Calculated properties

Nb₄CN₃ in Cmmm, no. 65 by DFT-LDA → V/N 10.6 Å³ per atom
ScZn2Se3F in P-6m2, at 8 GPa by rev-vdW-DF2 → V/N 16.5 Å³ per atom
PtCu2Al in R3m by EAM (force field) → V/N 12.8 Å³ per atom
Pb₂TiTaO₆ in P4/mmm, no. 123 by MACE-MPA-0 (machine-learned potential) → V/N 13.3 Å³ per atom
Ag₉InSb₂ in P6̄m2, no. 187 by DFT (PBE) → V/N 20.2 Å³ per atom
MoZrN₂ in P6₃/mmc, no. 194 by r2SCAN meta-GGA → V/N 11.0 Å³ per atom
FeNiSSe in Pmm2, +2% biaxial strain in the (001) plane by rev-vdW-DF2 → V/N 17.6 Å³ per atom
Ag4Cu3Al3 in Amm2, at 10 GPa by DFT (PBEsol) → V/N 13.6 Å³ per atom
PbTi₂SnO₆ in P4/mmm, no. 123 by DFT-LDA → V/N 11.7 Å³ per atom
hexagonal lanthanum sesquioxide, +2.25% biaxial strain in the (0001) plane by PET-OMAD-S (machine-learned potential) (remark: doubtful: it relaxed to a cell whose proportions differ from the given one's by over 8%) → V/N 16.3 Å³ per atom; vs lab value: unstrained La2O3 (Ia-3): volume 18.62 Å³/atom (diffraction)
FePtNi₂ in Pmma, no. 51, -1.2% uniaxial strain along [100] by EAM (force field) → V/N 11.6 Å³ per atom
In₄PAsSb₂ in I4̄, no. 82, -1.5% biaxial strain in the (001) plane by PET-OMat-S (machine-learned potential) → V/N 31.5 Å³ per atom
8H-carborundum by DFT (PBE) → V/N 10.5 Å³ per atom; vs lab value: volume 10.34 Å³/atom (8-layer polytype, diffraction)
Hf₂GeSiO₈ in Cmm2, no. 35 by DFT (PBEsol) → V/N 10.5 Å³ per atom
Cu₄SbAs in P4mm, no. 99, +2% uniaxial strain along [100] by DFT (PBEsol) → V/N 14.9 Å³ per atom
V₂NbTa₂C₅ in Immm, no. 71 by MACE-MPA-0 (machine-learned potential) → V/N 10.5 Å³ per atom